With BEEF-vdW, we obtain for orthorhombic cadmium antimonide (CdSb) (space group Pbca) an atomic volume of 31.4 Å³ per atom. Measurements on it find a volume of 28.46 Å³/atom (diffraction).
Calculations on mullite-type BiMn2O5 with revPBE+D3 (remark: D3 may have made this false) yield a unit cell dimension a of 7.506 Å, a b lattice parameter of 8.605 Å and a lattice parameter c of 5.748 Å. When it is measured, a = 7.53, b = 8.528, c = 5.754 Å (orthorhombic Pbam, phase P1 (magnetic ground state), 10 K, synchrotron powder XRD, on the paper's own axes).
With BEEF-vdW, we obtain for tetragonal yttrium chromate(V) (YCrO4) (space group I4_1/amd) an atomic volume of 13.6 Å³ per atom. In experiments on YCrO4 (I41/amd), the volume is 13.17 Å³/atom (diffraction).
Calculations on tetragonal cadmium diphosphide with HSEsol yield an atomic volume of 22.7 Å³ per atom. In experiments on it, the volume is 23.04 Å³/atom (diffraction).
With LAK, we obtain for orthorhombic beryllium silicon nitride a unit cell dimension a of 4.981 Å, a b lattice parameter of 5.758 Å and a lattice parameter c of 4.685 Å. Experiment gives it a = 4.977, b = 5.747, c = 4.674 Å (diffraction, on the paper's own axes).
With PBE+D3, we obtain for Ca3Fe2Si3O12 (space group Ia-3d) a bulk elastic modulus of 142 GPa. Experimentally, it has a bulk modulus of 157 GPa (andradite, garnet, single crystal, 298 K, adiabatic, 96 mol% andradite).
With r2SCAN+rVV10, we obtain for chalcopyrite ZnGeP2 (space group I-42d) a highest vibrational frequency at Γ including longitudinal-transverse optical splitting of 406 cm-1.
Calculations on LaTe3 (space group Cmcm) with BEEF-vdW yield an atomic volume of 33.8 Å³ per atom.